Calculated properties

ZB indium phosphide was studied in SCAN, where its volume equals 25.5 Å³/atom. Experiment gives it a volume of 25.41 Å³/atom (diffraction).